Within HSE, Pb4SnS4Se (space group R-3m) is found to have an E_f of -0.53 eV atom⁻¹.
NaBeN (space group Cmce) was studied in r²SCAN, where its mass density equals 2.369 g cm⁻³, its mean NN distance equals 1.936 Å, its lattice constant a equals 8.092 Å, its b-axis lattice constant equals 5.638 Å, its lattice parameter c equals 5.656 Å and its average distance from the Na site to its 11 nearest neighbors equals 2.653 Å.
Within HSE, ordered W0.375Mo0.625 (space group Fmmm) is found to have a volume per atom of 15.6 Å^3/atom.
Within r²SCAN, Y2AuCu (space group P4/mmm) is found to have a lattice constant a of 4.997 Å, a lattice parameter c of 3.526 Å, a mass density of 8.266 g cm⁻³ and a mean NN distance of 3.058 Å.
LaCu2InO4 (space group P-3m1) (-3% biaxial strain parallel to (0001)) was studied in SevenNet-0 (machine-learned potential), where its energy relative to the unstrained structure equals 13.12 meV per atom and its average in-plane stress (tensile positive) equals -4.360 GPa.
Within r2SCAN+D3(BJ), Hf2Sn3S4Se6 (space group P3m1) is found to have an average electron effective mass of 0.55 m0.
ordered GeS0.2Se0.2Te0.6 (space group Cm) (+2% biaxial strain parallel to (001)) was studied in PET-OMAD-S (machine-learned potential), where its min. optical phonon freq. at Γ (imag. as negative) equals 39.85 1/cm.
La4Zn2O (space group I4/mmm) was studied in HSE, where its min. optical phonon freq. at Γ (imag. as negative) equals 59.77 1/cm.
Within r²SCAN, TaZrC (space group P3m1) (lattice parameters set to HfZrC values) is found to have a mean NN distance of 2.277 Å and an average distance from the Ta site to its 3 nearest neighbors of 2.229 Å.
Within DFT-LDA, NiGaP (space group F-43m) is found to have an E_f of -0.40 eV atom⁻¹.
Within SevenNet-l3i5 (machine-learned potential), Mg4HgZnTe6 (space group P3m1) is found to have a bulk modulus B0 of 33 GPa.
Ca5OSe4 (space group I-4m2) (lattice parameters set to Cd5OSe4 values) was studied in HSE, where its min. optical phonon freq. at Γ (imag. as negative) equals -38.38 1/cm.
Within GAM, NaNO2 (space group C2) is found to have a volume per atom of 14.0 Å^3/atom. When NaNO2 (Imm2) is measured, the volume is 13.83 Å³/atom (diffraction).
Within rev-vdW-DF2, FeRh4Ge3 (space group P4/mmm) is found to have a near-Fermi-level density of states (DOS, window half-width ≈ 0.2 eV) of 0.914 states/eV per atom, an electron spin polarization in an energy window around EF of -38.57 % and a maximum local spin moment of 2.950 Bohr magnetons.
Zn3Al (space group P63/mmc) was studied in r²SCAN, where its near-Fermi-level density of states (DOS, window half-width ≈ 0.2 eV) equals 0.280 states/eV per atom.
Sr2LaNbO6 (space group I4/m) was studied in HSE, where its calculated minimum direct band gap equals 4.883 eV and its total-energy difference E − E_R-3 equals 25.71 meV per atom.
V4Nb (space group R-3m) was studied in GGA-PBEsol (remark: doubtful), where its phonon-limited basal-plane resistivity at 300 K equals 42.46 μΩ-cm, its c-axis resistivity due to electron-phonon scattering at 300 K equals 39.35 μΩ-cm, its e-ph coupling constant equals 1.573 and its electronic mean free path ℓ at 300 K equals 1.421 nm.
Within HSE, Si3N2O3 (space group Cmcm) (remark: doubtful: it relaxed to a cell whose proportions differ from the given one's by over 8%) is found to have a bulk modulus B0 of 221 GPa.
Within DFT-LDA, Sr3GaO (space group Pm-3m) is found to have a νH of 0.256, a polycrystalline P-wave velocity of 4.346 km s⁻¹, a polycrystalline transverse sound velocity of 2.490 km s⁻¹ and a Debye temperature from elastic wave velocities of 281.3 K.
Within HSE, RbYSe2 (space group R3m) (remark: doubtful: it includes the strain energy of another functional's geometry) is found to have an E_f of -1.96 eV atom⁻¹.
Sr2CaIn3Bi6 (space group C2/m) was studied in GGA-PBEsol, where its volume per atom equals 29.4 Å^3/atom.
Within DFT-LDA, In2AlAs3 (space group P-3m1) is found to have an E_f of -0.14 eV atom⁻¹.
RhPt5 (space group Cmmm) (+3% (010) biaxial strain, out-of-plane dimension fixed) was studied in GGA-PBEsol, where its near-Fermi-level density of states (DOS, window half-width ≈ 0.2 eV) equals 1.995 states/eV per atom, its energy relative to the unstrained structure equals 47.22 meV per atom and its average in-plane stress (tensile positive) equals 15.51 GPa.
Within GGA-PBEsol, Sr4CdPbP2As2 (space group Pm) is found to have a harmonic average of the effective mass of holes over crystal directions of 0.254 m0.